DFT results

## CrMoN2 in P-3m1, No. 164, +2.4% (0001) biaxial strain
DFT (PBE) results
remark: doubtful
DOS near EF (about ±0.2 eV): 0.729 states/eV per atom
mean Fermi velocity ⟨vF⟩: 3.987 10⁵ m/s
strain energy: 20.12 meV/atom
⟨σ∥⟩ (tension positive): 14.13 GPa

## Pb4Zr2Sb2O13 in Imm2, -3.6% uniaxial strain along [100]
DFT (PBEsol) results
strain energy: 12.23 meV/atom
uniaxial stress (+ tensile, − compressive): -7.418 GPa

## MnI2 in C2/m, No. 12
DFT (PBEsol) results
calculated energy gap: 1.2 eV
measured: MnI2 (P-3m1): band gap 4.4 eV (film, 1 layer, scanning tunnelling microscopy and spectroscopy)

## zinc-blende BP in F-43m, +2.4% biaxial strain in the (001) plane, other dimensions held
WC results
calculated Eg^dir: 3.116 eV
measured: BP (F-43m): smallest direct gap 4.25 eV (film, photo- and electroreflectance)